Task: estimate the DFT-HSE06 result for AgScTe2 (No. 10).
Answer: volume 29.3 Å3/atom

Task: estimate the DFT-r2SCAN result for Mg8NiPd5Cu2 (P2/m).
Answer: volume 15.4 Å3/atom

Q: What does DFT-r2SCAN give for PtIr3B8 (No. 42)?
A: The volume is 9.7 Å3/atom.

Task: estimate the DFT-PBEsol result for HfCu2 (P6/mmm).
Answer: volume 14.5 Å3/atom

Task: estimate the DFT-PBEsol result for Pt5Fe (No. 12).
Answer: volume 14.6 Å3/atom

Task: estimate the MACE-MPA-0+D3(BJ) (machine-learned potential) result for Hg2TeO4 (No. 13).
Answer: volume 19.9 Å3/atom

Q: What does PET-OMat-S (machine-learned potential) give for In2Ni4TiZr3Sb2 (No. 5)?
A: The volume is 18.9 Å3/atom.

Q: What does DFT-r2SCAN give for Ga4Ag5 (No. 139)?
A: The volume is 17.3 Å3/atom.

Task: estimate the DFT-r2SCAN result for AgPd2Sc4 (No. 166).
Answer: volume 20.2 Å3/atom

Task: estimate the DFT-r2SCAN result for Ru2GeSi (No. 225).
Answer: volume 13.0 Å3/atom

In the lab, CdSe (P63mc) shows a volume of 28.05 Å³/atom (diffraction).
Q: What does vdW-DF2 give for hexagonal CdSe?
A: The volume is 31.6 Å3/atom.

Q: What does r2SCAN+rVV10 give for MnSbTe (P3m1)?
A: The volume is 25.1 Å3/atom.